B2 AgLa | PBE | K0 51 GPa; vs observed: bulk modulus = 48.9 GPa (270 K, from measured elastic constants)
rock-salt GaTe (space group Fm-3m) | rev-vdW-DF2 | K0 49 GPa; vs observed: GaTe (C2/m): bulk modulus = 36.1 GPa (high-pressure diffraction)
SnSi₆C₇ (space group I4̄m2) | PET-OMat-S (machine-learned potential) | K0 192 GPa
Nb₃AsP₂ (space group Fdd2) | PET-OMat-S (machine-learned potential) | K0 176 GPa
hcp Ag (space group P6₃/mmc) | GFN1-xTB (tight binding) | K0 112 GPa; vs observed: Ag (Fm-3m): bulk modulus = 105 GPa (adiabatic)
CoHg5O6 (space group P3m1) | CHGNet 0.3.0 (machine-learned potential) (remark: doubtful: it relaxed to a cell whose proportions differ from the given one's by over 8%) | K0 98 GPa
ScInAl₂O₆ (space group R3) | SevenNet-0 (machine-learned potential) | K0 171 GPa
Pb₃Sn₃STe₅ (space group Pmmm) | PET-OMAD-S (machine-learned potential) | K0 43 GPa
CsCl-type RuSi (space group Pm3̄m) | PBEsol | K0 276 GPa
Ni (space group Fm3̄m) | LDA | K0 259 GPa; vs observed: bulk modulus = 177.3 GPa (fcc)
Hf (space group Fm3̄m) | PET-MAD-S 1.6 (machine-learned potential) | K0 76 GPa; vs observed: Hf (hcp, P63/mmc): bulk modulus = 109 GPa (polycrystal, 298 K)
Pt₂NBr (space group P4̄m2) | MACE-MPA-0 (machine-learned potential) (remark: doubtful: it relaxed to a cell whose proportions differ from the given one's by over 8%) | K0 79 GPa
fcc Pt | r2SCAN | K0 274 GPa; vs observed: bulk modulus = 279 GPa
Li₅TaS₅ (space group C2/m) | MACE-MPA-0 (machine-learned potential) | K0 45 GPa
RbAgF₃ (space group Pm3̄m), initial space group I4/mcm | r2SCAN | K0 69 GPa
NbW3Se8 (space group P-6m2) | rVV10 | K0 51 GPa